## H-phase AlCTi2, under biaxial strain of +2% in the (0001) plane
LDA results
mean density of states in a window of roughly ±0.2 eV centred on E_F: 0.325 states/eV per atom
strain energy: 11.31 meV/atom
average in-plane stress (σ_xx + σ_yy)/2 (tensile > 0): 6.855 GPa

## B2 AuMg (Pm-3m)
AM05 results
mean density of states in a window of roughly ±0.2 eV centred on E_F: 0.272 states/eV per atom
Fermi-surface average of v_F: 13.30 10⁵ m/s

## CNZr2 (P4/mmm)
r2SCAN results
mean density of states in a window of roughly ±0.2 eV centred on E_F: 0.237 states/eV per atom
Fermi-surface average of v_F: 8.529 10⁵ m/s

## V (Im-3m)
r2SCAN results
mean density of states in a window of roughly ±0.2 eV centred on E_F: 1.663 states/eV per atom
Fermi-surface average of v_F: 4.140 10⁵ m/s
ħω_p (directional average): 8.227 eV
⟨ρλ⟩ (orientational average): 3.512 10⁻¹⁶ Ω m²
measured: plasma energy 5.2 eV

## hcp Re (P63/mmc)
LDA results
mean density of states in a window of roughly ±0.2 eV centred on E_F: 0.843 states/eV per atom
Fermi-surface average of v_F: 5.619 10⁵ m/s

## full-Heusler Ni2SnZr
r2SCAN+rVV10 results
mean density of states in a window of roughly ±0.2 eV centred on E_F: 0.535 states/eV per atom
Fermi-surface average of v_F: 4.007 10⁵ m/s

## AsW (I4_1md), using the NbAs cell parameters
LDA results
mean density of states in a window of roughly ±0.2 eV centred on E_F: 0.684 states/eV per atom
Fermi-surface average of v_F: 3.884 10⁵ m/s

## BePd (Pm-3m), using the BeNi cell parameters
WC results
mean density of states in a window of roughly ±0.2 eV centred on E_F: 0.272 states/eV per atom
Fermi-surface average of v_F: 7.040 10⁵ m/s

## γ-VH2 (Fm-3m), -1.5% biaxial strain in the (001) plane
PBE results
mean density of states in a window of roughly ±0.2 eV centred on E_F: 0.477 states/eV per atom
Fermi-surface average of v_F: 3.409 10⁵ m/s
ħω_p (directional average): 5.045 eV
free-carrier plasma energy in the ab plane: 4.949 eV
c-axis Drude plasma frequency: 5.232 eV
⟨ρλ⟩ (orientational average): 7.156 10⁻¹⁶ Ω m²

## cubic antiperovskite AlLa3N, using the La3InN cell parameters
RPBE results
mean density of states in a window of roughly ±0.2 eV centred on E_F: 0.512 states/eV per atom

## SnZr3 (Pm-3n), using the Nb3Sn cell parameters
PBEsol results
mean density of states in a window of roughly ±0.2 eV centred on E_F: 1.212 states/eV per atom

## D019 MoRh3
PBEsol results
mean density of states in a window of roughly ±0.2 eV centred on E_F: 0.791 states/eV per atom

## alpha-Ti (P63/mmc)
PBE results
mean density of states in a window of roughly ±0.2 eV centred on E_F: 1.037 states/eV per atom
Fermi-surface average of v_F: 2.656 10⁵ m/s
ħω_p (directional average): 3.962 eV
free-carrier plasma energy in the ab plane: 3.933 eV
c-axis Drude plasma frequency: 4.019 eV
⟨ρλ⟩ (orientational average): 11.39 10⁻¹⁶ Ω m²
measured: plasma energy 2.52 eV (Drude fit by eye to infrared optical constants)

## CdZn2Sb2 (P-3m1)
r2SCAN results
mean density of states in a window of roughly ±0.2 eV centred on E_F: 0.230 states/eV per atom

## B2 CoGa, using the CoAl cell parameters
AM05 results
mean density of states in a window of roughly ±0.2 eV centred on E_F: 0.578 states/eV per atom
Fermi-surface average of v_F: 2.852 10⁵ m/s
highest spin moment of any atom: 0.000 μ_B
ħω_p (directional average): 4.335 eV
⟨ρλ⟩ (orientational average): 13.48 10⁻¹⁶ Ω m²

## CMoTi (R3m), using the TiTaC cell parameters
r2SCAN+SOC results
mean density of states in a window of roughly ±0.2 eV centred on E_F: 0.672 states/eV per atom
Fermi-surface average of v_F: 2.479 10⁵ m/s